According to r2SCAN+rVV10, the (017) surface of BaBe8As2P4 in Immm has a γ_surf of 0.72 J m-2.
According to DFT-r2SCAN, trigonal Mo2I in P-3m1 has a current spin polarisation (positive for majority spin) of 0.00 %, an ωp,min over all directions of 5.51 eV, a highest Drude plasma frequency along any direction of 7.18 eV, a resistivity × mean free path (ρλ) of 7.3 10⁻¹⁶ Ω m², a ρ × λ (best axis) of 6.5 10⁻¹⁶ Ω m² and a ρ0λ along the worst transport axis of 10.0 10⁻¹⁶ Ω m².
At the DFT-r2SCAN level, LiBO2 in I-42d (temperature: 300) shows a κph ∥ c (300 K, BTE, r2SCAN) of 37.85 W/mK.
At the DFT-r2SCAN level, the tetragonal Ta3Mo4Re2Fe(102) surface in P4/mmm shows a γ_surf of 3.40 J m-2.
At the DFT-r2SCAN level, monoclinic Au2SbAsTe2 in P21/c shows a calculated density of 8.56 g/cm3, an energy relative to the most stable decomposition products of 5 meV/atom and an energy of cohesion of 2.90 eV/atom.
At the DD-r2SCANH with spin-orbit coupling level, orthorhombic Ba3Al2TiO4(BO3)2F2 in Amm2 shows a calculated energy gap of 6.48 eV.
At the r2SCAN+rVV10 level, Bi2O3 in C2/c shows a pressure coefficient of the mean refractive index of 38.16 10⁻³ per GPa, a max. stress optical coefficient (SOC) of 16.75 per TPa, a maximum acousto-optical figure of merit n⁶p²/(ρv³) for longitudinal sound waves of 107.60 10⁻¹⁵ s³/kg and a max. Brillouin FOM (n⁷p²/ρv) of 944.9 10⁻⁹ m² s/kg.
At the r2SCAN+rVV10 level, the cubic Na6O(PO4)Cl(110) surface in F-43m shows a γ_surf of 0.59 J m-2.
According to DFT-r2SCAN, the orthorhombic RbBaSb(102) surface in Pnma has a γ_surf of 0.33 J m-2.
At the DFT-r2SCAN level, monoclinic ScGeSbTe4 in P21/m shows a calculated energy gap of 0.48 eV.
According to DFT-r2SCAN, the orthorhombic BeGeP2(001) surface in Pmma has a WF of 4.77 eV.
According to r2SCAN+rVV10, cubic Ac2AgIn in Fm-3m has a mean atomic volume of 32.6 Å³/atom.
At the Boltzmann equation in r2SCAN+U level, monoclinic Ag4NiCo2MnO8 in P2/m (temperature: 300) (remark: without scattering by spins) shows an average κ_lat (r2SCAN+U, 300 K) of 32.8 W/mK, a κ_lat along the lowest-conductivity axis (T = 300 K, BTE, r²SCAN+U) of 25.95 W/mK and a r2SCAN+U Boltzmann-transport phonon thermal conductivity anisotropy factor (highest/lowest direction) at room temperature of 1.54.
According to PBEsol with the coupling to phonons, hexagonal ScMoC2 in P63/mmc has a Sommerfeld constant γ of 19.85 mJ/(mol K²).
According to DFT-r2SCAN, the hexagonal W2N(10-10) surface in P63/mmc has a γ_surf of 3.04 J m-2.
At the r2SCAN+rVV10 level, GeTe in P63mc shows a calculated density of 4.94 g/cm3, an energy relative to the most stable decomposition products of 223 meV/atom and an energy of cohesion of 3.11 eV/atom. In experiments on GeTe (R3m), the density is 6.2 g/cm³ (approximate) and the cohesive energy is 589 kJ/mol (heats of formation).
According to DFT-HSE06, monoclinic ordered Ga0.5Al1.5O3 in Cm has a calculated minimum direct band gap of 6.11 eV, a calculated band gap with SOC of 5.85 eV, a calculated density of 4.23 g/cm3 and an energy relative to the most stable decomposition products of 29 meV/atom. In the lab, Ga0.5Al1.5O3 (alloy, R-3c) shows a band gap of 7.88 eV (film, XPS energy-loss onset).
According to Boltzmann equation in PET-MAD, on a structure that the potential relaxed and DFT didn't, tetragonal LiBSe2 in P-4m2 (temperature: 300, grain: 20) has a MLIP-BTE ⟨κ_lat⟩ at room temperature of 36.26 W/mK, a BTE-calculated κ_latt in the direction of easiest heat flow at room temperature (ML interatomic potential) of 45.90 W/mK, a lowest directional lattice thermal conductivity at room temperature from the Boltzmann transport equation with a machine-learning interatomic potential of 16.98 W/mK, a lattice thermal conductivity anisotropy ratio κ_max/κ_min at room temperature (BTE, machine-learned potential) of 2.70, an isotopically pure mean κL at room temperature (MLIP, BTE) of 41.42 W/mK and a mode-averaged relative phonon linewidth ⟨Γ/ω⟩ (MLFF + BTE, 300 K) of 0.60 %.
At the Boltzmann equation in PET-MAD, on a structure that the potential relaxed and DFT didn't level, Mg2ScNbO6 in R3 (temperature: 300) shows a coherence (tunnelling) conductivity normalised to total κL at room temperature (BTE, MLIP force constants) of 5.00 %, a fractional four-phonon scattering rate Γ4/Γ_tot of heat-carrying phonons at room temperature from the Boltzmann transport equation (BTE) using an ML interatomic potential of 3.0 %, a MLIP-BTE mean free path Λ50 at 50% thermal conductivity accumulation at room temperature of 36.6 nm, a phonon thermal conductivity along a at room temperature from the BTE with MLIP force constants of 8.93 W/mK, a lattice contribution to the thermal conductivity along b at room temperature (Boltzmann transport, ML interatomic potential) of 8.93 W/mK and a lattice thermal conductivity along [001] at room temperature obtained by solving the BTE with MLIP force constants of 9.18 W/mK.
According to phonons at Γ and the response to a field (r2SCAN+rVV10), rhombohedral BaSnGeSbAs in R3m has a low-frequency dielectric constant used as input to AMSET of 33.8 and an effective polar optical phonon energy of 18 meV.
At the DFT-r2SCAN level, trigonal Li3Ag2F4 in P3m1 shows a mean atomic volume of 11.7 Å³/atom.
At the derived from AMSET without the carriers' screening of phonons (r2SCAN's bands fitted to HSE06's, with spin-orbit coupling), and from the phonons' Boltzmann equation (r2SCAN) level, monoclinic Cu2ZnGeTe4 in Pc (temperature: 300) shows a peak p-type ZT at 600 K with the lattice thermal conductivity scaled from 300 K of 0.44.
At the r2SCAN+rVV10 level, orthorhombic MgBe7Te8 in Cmc21 shows a G-modulus of 35 GPa and a Young's modulus of 87 GPa.
At the DFT-HSE06 level, rhombohedral Y3Au3BiSb3 in R3c shows a calculated energy gap of 0.92 eV.